Computed values

Hf4PbC2As in P-6m2 / rSCAN (remark: doubtful: it includes the strain energy of another functional's geometry) / formation energy per atom: -0.98 eV per atom
L21 MnPd₂In, +3% biaxial strain in the (001) plane, other dimensions held / DFT (LDA) / element-resolved orbital moment for the most magnetic element: 0.023 μ_B / E_strained − E_unstrained: 25.41 meV atom⁻¹ / direction-averaged in-plane stress σ_ip (positive for tension): 8.677 GPa
ordered Ir₂Si₀.₅Ge₀.₅ in Pmn2₁, no. 31, +1.8% shear strain between [100] and [001] / DFT-HSE06 / calculated E_g: 0.00 eV
ordered CuAl₀.₅Ga₀.₅S₀.₅Se₁.₅ in P1, no. 1 / DFT-r2SCAN / direction-averaged hole mass m_h (harmonic mean): 0.413 m₀ / Voigt–Reuss–Hill shear modulus: 33.42 GPa / Hill-averaged Young's modulus: 87.26 GPa / Hill-averaged Poisson ratio: 0.306 / polycrystalline longitudinal sound velocity: 4.933 km s⁻¹
BaAg5 in P6/mmm / DFT-r2SCAN / formation energy per atom: -0.17 eV per atom
calcium magnesium telluride Ca₄MgTe₅ in R3̄m, no. 166 / PET-OMat-S+D3(BJ) (machine-learned potential) / volume: 29.9 Å3/atom
calcium sulfide CaS₂ in Pna2₁, no. 33 / DFT (LDA) (remark: doubtful: it includes the strain energy of another functional's geometry) / formation energy per atom: -1.52 eV per atom
B19 TiPd in Pmma, no. 51, -3.6% uniaxial strain along [100], other dimensions held / DFT-r2SCAN (remark: doubtful) / E_strained − E_unstrained: 17.16 meV atom⁻¹
ordered CdSiSb₀.₅P₀.₅As in C2, no. 5 / DFT-HSE06 / calculated E_g: 1.27 eV
Hf3Nb3Pt2 in Pmm2, -4.5% uniaxial strain along [010] / DFT-PBEsol / volume: 17.4 Å3/atom
ordered Ag₂CdSn₀.₅Ge₀.₅S₄ in Pm, no. 6, at 1.5 GPa / DFT-PBEsol / calculated E_g: 0.40 eV
silver chromium manganese selenide AgCr₄MnSe₈ in F4̄3m, no. 216, -1.6% biaxial strain in the (001) plane / DFT-HSE06 / calculated E_g: 0.00 eV
AgSbO₂ in R3̄m, no. 166 / DFT-HSE06 / calculated E_g: 0.00 eV
ordered Hf₀.₅Ti₁.₅CN in Pmmm, no. 47, -0.5% biaxial strain in the (001) plane / MACE-MPA-0 (machine-learned potential) / E_strained − E_unstrained: 1.006 meV atom⁻¹ / direction-averaged in-plane stress σ_ip (positive for tension): -3.114 GPa
NaTaI6 in C2/m / HSE06+D3 / volume: 40.8 Å3/atom
In4TeSeS2 in P1 / MS0 / calculated E_g: 1.07 eV
Pd₆CuAuIn₂ intermetallic in P1̄, no. 2, +1.6% biaxial strain in the (001) plane / DFT-HSE06 / near-Fermi-level density of states (DOS, window half-width ≈ 0.4 eV): 0.282 states/eV per atom / E_strained − E_unstrained: 6.375 meV atom⁻¹ / direction-averaged in-plane stress σ_ip (positive for tension): 3.780 GPa
NbMoW₅ intermetallic in Cm, no. 8, -3% biaxial strain in the (001) plane / DFT-PBEsol (remark: doubtful: it relaxed to a cell whose proportions differ from the given one's by over 8%) / volume: 15.4 Å3/atom
α-NiMoO4 in C2/m, +1.6% biaxial strain in the (100) plane / DFT-PBEsol / average electron effective mass: 1.88 m₀
HfPdAuAl intermetallic in F4̄3m, no. 216 / DFT-HSE06 / near-Fermi-level density of states (DOS, window half-width ≈ 0.2 eV): 0.330 states/eV per atom / Fermi-surface average of v_F: 7.388 10⁵ m/s / Voigt–Reuss–Hill shear modulus: 17.74 GPa / Hill-averaged Young's modulus: 51.32 GPa / elastic stiffness constant C11: 174.9 GPa / elastic stiffness constant C12: 152.5 GPa
indium mercury sulfide In₄HgS₃ in P2/c, no. 13 / DFT-r2SCAN / calculated E_g: 0.00 eV
SrAlB2O6 in R-3, at 8 GPa / DFT-r2SCAN / volume: 10.1 Å3/atom
ordered Mg₀.₄Cd₀.₆Se₀.₂Te₀.₈ in Cm, no. 8 / GW (G₀W₀@r2SCAN) / calculated E_g^dir: 2.342 eV
Ru₄Pt intermetallic in Immm, no. 71 / DFT-PBEsol / calculated E_g: 0.00 eV
Ir₃CuAl₄ intermetallic in P2/m, no. 10 / M06-SX / near-Fermi-level density of states (DOS, window half-width ≈ 0.2 eV): 0.231 states/eV per atom
Fe₃SnCd₂ intermetallic in P4/mmm, no. 123 / DFT-PBEsol (remark: without LO-TO splitting) / maximum zone-center phonon frequency (no LO-TO splitting): 214 1/cm
scandium copper aluminum germanide ScCuAl₄Ge₂ in R3̄m, no. 166 / DFT-HSE06 / calculated E_g: 0.00 eV
Lu₃Cu₃SeS₅ in P31m, no. 157, +3% shear strain between [1-100] and [11-20] / DFT-r2SCAN / direction-averaged hole mass m_h (harmonic mean): 0.520 m₀ / E_strained − E_unstrained: 2.622 meV atom⁻¹ / shear stress σ_s: 1.410 GPa
vanadium nickel silicide VNiSi in P6₃/mmc, no. 194 / DFT-HSE06 / formation energy per atom: -0.53 eV per atom
delafossite CuAlO₂ in R3̄m, no. 166, +2% uniaxial strain along [0001] / DFT (LDA) (remark: doubtful) / direction-averaged hole mass m_h (harmonic mean): 1.793 m₀; vs measured: unstrained CuAlO2 (delafossite 3R, R-3m): hole mass = 0.9 m_e (single crystal, in the basal plane, 300 K, ARPES)
KMg₄PAs₂ in P4/mmm, no. 123, at 4 GPa / DFT-PBEsol (remark: doubtful) / direction-averaged hole mass m_h (harmonic mean): 0.463 m₀
K2CaCd2Te4 in C2/m / DFT-r2SCAN / formation energy per atom: -1.13 eV per atom